DFT results

AgPSe2 (R-3m); MACE-MPA-0 (machine-learned potential); volume 20.6 Å³/atom
Ti5Mg3 (Cmmm); DFT (r2SCAN); volume 18.5 Å³/atom
Ba4N2BrI (R-3m); DFT (r2SCAN); volume 30.6 Å³/atom
MgCdCu2O4 (Cmmm); PET-OMat-S (machine-learned potential); volume 10.6 Å³/atom
lanthanum fluoride (LaF3) (P63/mmc), -2% uniaxial deformation along [0001]; DFT (PBEsol); volume 13.2 Å³/atom; vs measured: unstrained LaF3 (P63/mmc): volume = 13.70 Å³/atom (diffraction)
MnFe3PtNi3 (Imm2), biaxial ε∥ = -0.5%, (001) plane; DFT (PBEsol); volume 11.4 Å³/atom
B5AlN4P2 (R3), biaxial ε∥ = +1%, (0001) plane; DFT (PBEsol); volume 8.6 Å³/atom
TiCo2B4 (Immm); PET-OMat-S (machine-learned potential); volume 8.1 Å³/atom